Task: estimate the GGA-PBE result for a neutral Na-on-Sb antisite in NaAg2SbS4 (I-42m) (32-atom cell).
Answer: average outward displacement of the defect's nearest neighbors 0.279 angstrom and maximum atomic displacement in the host lattice 0.453 angstrom

Q: What does GGA-PBEsol give for a rutile IrO2(1 0 0) slab (13.5 Å thick film)?
A: The surface formation energy is 2.25 J/m2.

Q: What does MACE-MPA-0 (machine-learned potential) give for GdCo3Ni2 (Cmmm) (remark: not the ground state)?
A: The Debye temperature (elastic) is 367.5 K.

Q: What does LDA give for the (010) surface of Ge3SSeTe (Cm) (5.9 Å film)?
A: The theoretical lowest direct band-gap energy E_dir is 0.763 eV.

Task: estimate the LDA result for a neutral C vacancy in wurtzite SnC (P63mc) (36-atom cell, Sn-rich) (remark: doubtful: it includes the strain energy of another functional's geometry).
Answer: defect formation energy 2.36 eV

Task: estimate the GGA-PBEsol result for the (0001) surface of alpha-quartz SiO2 (P3121) (12.7 Å film).
Answer: ionization potential (IP) 8.40 eV
As measured, SiO2 (amorphous) has an ionisation energy of 9.4 eV.

Task: estimate the GGA-PBE result for Zr2RuFeSe2 (R3m) (remark: doubtful).
Answer: elastic tensor component C44 62.01 GPa, Poisson's ratio (Voigt–Reuss–Hill average) 0.324, polycrystalline longitudinal sound velocity 5.297 km s⁻¹, polycrystalline shear wave velocity 2.701 km s⁻¹ and Debye temperature (elastic) 345.0 K

Task: estimate the GGA-PBEsol result for Ni.
Answer: density of states N(E) averaged over approximately EF ± 0.4 eV 1.532 states/eV per atom, spin polarisation in the vicinity of the Fermi level -63.84 %, Voigt–Reuss–Hill shear modulus 111.9 GPa, E_Hill 289.4 GPa, elastic tensor component C11 326.5 GPa and elastic tensor component C12 186.7 GPa
Measurements on it find a shear modulus of 79 GPa (fcc, commercial purity), a Young's modulus of 199.5 GPa (293 K, unmagnetised, soft), a C11 of 248.1 GPa (fcc, 298 K) and a C12 of 154.9 GPa (single crystal, 300 K).

Task: estimate the r²SCAN result for a Ge2Sb2Te5(0 1 0) slab (Cm) (9.0 Å thick film) (remark: doubtful: the cell's symmetry or starting geometry may have kept it from a lower structure).
Answer: WF 4.77 eV
In experiments on Ge2Sb2Te5 (metastable rock salt, Fm-3m), the work function is 5.1 eV (film, (111) face, laser photoemission).

Q: What does r²SCAN give for an O substitutional on N (O_{N}) (site 3 of 4) in ordered Ga0.75Al0.25N (P3m1) (substitution level 1/16) (remark: doubtful: it includes the strain energy of another functional's geometry)?
A: The substitution energy is -0.51 eV.

Task: estimate the MACE-MPA-0 (machine-learned potential) result for an ordered Cd0.25Zn0.75O(11-20) slab (P3m1) (4.9 Å thick film).
Answer: surface formation energy 0.79 J/m2

Task: estimate the LDA result for a 2D sheet of MgH4ZnO4 (P2/m) (1-layer).
Answer: theoretical lowest direct band-gap energy E_dir 3.007 eV

Task: estimate the GGA-PBE result for the (100) surface of CuBiOTe (P4/nmm) (8.0 Å film) (remark: doubtful: it includes the strain energy of another functional's geometry).
Answer: surface formation energy 0.30 J/m2

Task: estimate the MACE-MPA-0+D3(BJ) (machine-learned potential) result for rhombohedral Bi2Se3 (R-3m).
Answer: volume 28.3 Å^3/atom
Experiment gives Bi2Se3 (R-3m) a volume of 28.38 Å³/atom (diffraction).

Q: What does PBE+D3(BJ) give for ordered SbTe0.5Se0.5 (P3m1) (remark: doubtful)?
A: The theoretical energy of the lowest unoccupied state relative to the highest occupied state is 0.189 eV.

Q: What does GGA-PBE give for an Ag substitutional on Co (Ag_{Co}) in CoNiSi4 (R-3m) (substitution level 1/4)?
A: The a-axis length is 3.872 angstrom, the unit-cell edge length c is 18.95 angstrom, the average distance from the dopant site to its 8 nearest neighbors is 2.512 angstrom and the relative variation of the volume per atom is 5.222 %.